NbOBr3 (space group Aem2) by rev-vdW-DF2 -> formation energy per atom -1.59 eV atom⁻¹ [expt.: NbOBr3 (phase not stated): formation enthalpy -179.3 kcal/mol (298 K)]
silver dicyanamide (space group Pnma), +2.4% (100) biaxial strain by GGA-PBEsol -> cell volume per atom 15.5 A^3/atom [expt.: unstrained AgC2N3 (Pnma): volume 14.53 Å³/atom (diffraction)]
YIr2Zn3 (space group P6/mmm) by r²SCAN+rVV10 -> cell volume per atom 16.5 A^3/atom
MgNi5Sn (space group P4/mmm), at the lattice parameters of MgPd5Sn by LAK -> total magnetic moment per atom 0.24 Bohr magnetons per atom
Be2CuAlTe4 (space group I-42m) by LDA -> cell volume per atom 23.7 A^3/atom
Hf3Cr2C2N3 (space group R3m) by MACE-MPA-0 (machine-learned potential) -> cell volume per atom 10.6 A^3/atom
Nb10Pb7 (space group P-31m), -2.4% biaxial strain in the (0001) plane, other dimensions held by r²SCAN+SOC -> average DOS within approximately ±0.4 eV of the Fermi level 0.594 states/eV per atom, strain-induced change in total energy 23.71 meV atom⁻¹, mean biaxial stress (tension positive) -8.002 GPa
ordered RhCoHgAl0.75Ga0.25 (space group P-43m), at 1.5 gigapascals by GGA-PBEsol (remark: doubtful: the average over energy may be far from the value at the Fermi level itself, and can even change the other way) -> average DOS within approximately ±0.4 eV of the Fermi level 0.868 states/eV per atom
SbSe2 (space group C2/m), +2% (001) biaxial strain by rVV10 -> cell volume per atom 29.2 A^3/atom
tristrontium aluminate (space group I4/mmm) by r²SCAN -> unit-cell edge length a 3.751 Å, cell length c 20.22 Å, ρ 4.821 g/cm3, mean nearest-neighbor separation 2.038 Å, minimum distance from Al to its nearest neighbors 1.796 Å, distance from aluminum to the furthest atom in its first coordination sphere 1.911 Å
MgIr2O6 (space group P-421m) by LDA (remark: doubtful: it includes the strain energy of another functional's geometry) -> formation energy per atom -1.62 eV atom⁻¹
Cs2SO3 (space group P-3m1) by OFR2 -> theoretical min. direct gap 4.506 eV
FeIr4In3 (space group P4/mmm), -1.2% (001) biaxial strain by GGA-PBEsol -> total magnetic moment per atom 0.50 Bohr magnetons per atom
MgNbRuAl (space group F-43m) by PET-OMat-S (machine-learned potential) -> K0 150 GPa
RhNi4 (space group I4/mmm), -1% (001) biaxial strain by PBEsol+DMFT -> theoretical Eg 0.00 eV
KLi2LaBi2 (space group P-3m1) by r²SCAN -> cell volume per atom 30.7 A^3/atom